Simulation summary

1. TiHf2Se3Te3 [P3m1, trigonal]: HSE06+D3(BJ) cell volume per atom 24.8 Å³/atom
2. TlScGeCl6 [P312, trigonal]: r2SCAN calculated minimum vertical band gap 3.390 eV
3. α-V2Zn2O7 [C2/c, monoclinic]: r2SCAN lowest zone-center optical phonon frequency (negative if imaginary) 73.61 cm-1, average high-frequency dielectric constant 4.148, directionally averaged long-wavelength refractive index 2.037
4. Ga2Sr3O6 [I4/mmm, tetragonal]: r2SCAN+rVV10 cell volume per atom 13.5 Å³/atom
5. Al3Pd2Y [P6/mmm, hexagonal], (10-10) in-plane biaxial strain of +3%, no out-of-plane cell relaxation: r2SCAN lowest zone-center optical phonon frequency (negative if imaginary) 108.1 cm-1
6. Al4N3P [P3m1, trigonal]: HSEsol C33 309.4 GPa, C44 72.15 GPa, polycrystalline Poisson's ratio ν (Hill average) 0.275, Vickers hardness H_V from an empirical formula 13.16 GPa, v_L (polycrystal) 9.577 km s⁻¹, polycrystalline shear wave velocity 5.336 km s⁻¹
7. Ga2In3As5 [R3m, rhombohedral], biaxially strained by +3% in the (0001) plane: N12 (remark: doubtful: the gap is so narrow that the bands may be crossed or inverted) calculated minimum vertical band gap 0.154 eV
8. In3GaAs3Sb [R3m]: r2SCAN formation energy from the elements -0.35 eV/atom
9. AlAu2Mg [P63/mmc, hexagonal]: r2SCAN cell volume per atom 17.9 Å³/atom
10. Os4Si3Ge [R3, rhombohedral], at the lattice parameters of V4Si3Ge: PET-OMAD-S (machine-learned potential) lowest zone-center optical phonon frequency (negative if imaginary) 89.82 cm-1
11. Al2SSe2 [Imm2, orthorhombic]: PBEsol lowest zone-center optical phonon frequency (negative if imaginary) 84.10 cm-1, average high-frequency dielectric constant 5.824, directionally averaged long-wavelength refractive index 2.413
12. ilmenite-type SnZnO3 [R-3, rhombohedral]: HSE06 formation energy from the elements -1.57 eV/atom
13. Zn2CuAg [P63/mmc, hexagonal]: HLE17 density of states N(E) averaged over approximately E_F ± 0.2 eV 0.325 states/eV per atom
14. SnAu2GeTe4 [Fmm2, orthorhombic], at the lattice parameters of Ag2SnGeTe4: PBEsol (remark: without LO-TO splitting) highest-frequency Γ mode without LO–TO splitting 207 cm-1
15. ZnLaSi [Pmmm, orthorhombic]: HSE06 calculated band-gap energy 0.00 eV
16. L12 Ir3Nb, 2 GPa: r2SCAN unit-cell edge length a 3.892 Å, mass per unit volume 18.86 g cm⁻³, ⟨d_NN⟩ 2.752 Å, average distance from the Nb site to its 12 nearest neighbors 2.752 Å [lab value: Ir3Nb (L12, Pm-3m) at ambient pressure: density = 18.8 g/cm³; Ir3Nb (Pm-3m) at ambient pressure: a = 3.89 Å (diffraction)]
17. Zn2KBO3Br2 [R32, rhombohedral]: SevenNet-0 (machine-learned potential) shear modulus (VRH average) 11.39 GPa, VRH Young's modulus 29.93 GPa, C11 74.09 GPa, C12 32.06 GPa, C13 14.47 GPa, C33 22.48 GPa
18. Lu2S2O6ClF [Pm, monoclinic]: r2SCAN cell volume per atom 17.6 Å³/atom
19. PbSn2Si [P3m1, trigonal], at the lattice parameters of Sn2GeSi: HSE03 density of states N(E) averaged over approximately E_F ± 0.2 eV 0.135 states/eV per atom
20. BaSr3Sn2Te6 [Cm]: PBEsol mean bond length at the Ba site for 6-fold coordination 3.402 Å, mean bond length at the Sr site for 6-fold coordination 3.306 Å
21. Sr2SiO4 [I4/mmm, tetragonal]: PBEsol+D3 formation energy from the elements -3.25 eV/atom [lab value: Sr2SiO4 (phase not stated): formation enthalpy = -2304.5 kJ/mol (298 K)]
22. hexagonal Ga2S3 [P61], +1% biaxial strain in the (11-20) plane: PET-OMat-S (machine-learned potential) E_strain 1.114 meV per atom, ⟨σ_∥⟩ (tension positive) 0.758 GPa
23. Sn2TiHfC4 [P3m1, trigonal], biaxially strained by -2% in the (11-20) plane: r2SCAN E_strain 10.38 meV per atom, ⟨σ_∥⟩ (tension positive) -5.351 GPa
24. Pb3SnMg2As4 [Pm, monoclinic]: HSE06 density of states N(E) averaged over approximately E_F ± 0.4 eV 0.183 states/eV per atom, energy of mixing ΔE_mix (reference states: MgSn2As2 and MgPb2As2, both in space group R-3m) 2.562 meV per atom
25. CaLaAu4 [Imm2]: PBEsol K_0 88 GPa
26. Ba2TiMnSe6 [P-3m1], +2.25% biaxial strain in the (0001) plane, other dimensions held: SevenNet-l3i5 (machine-learned potential) (remark: not the ground state) E_strain 6.382 meV per atom, ⟨σ_∥⟩ (tension positive) 1.623 GPa
27. Zr3CN2 [P-3m1, trigonal]: HSE06 calculated band-gap energy 0.00 eV
28. Bi7AsS12 [Pm]: rVV10 average electron effective mass 0.53 m_e
29. Sn2Ge3C [Imm2, orthorhombic]: AM05 density of states N(E) averaged over approximately E_F ± 0.2 eV 0.125 states/eV per atom
30. GaAsSiS [P3m1]: SevenNet-l3i5+D3(BJ) (machine-learned potential) cell volume per atom 21.7 Å³/atom
31. AuAgICl [Cm, monoclinic]: PBEsol calculated minimum vertical band gap 2.043 eV
32. MoNbTaSi6 [P2, monoclinic]: r2SCAN+SOC cell volume per atom 14.1 Å³/atom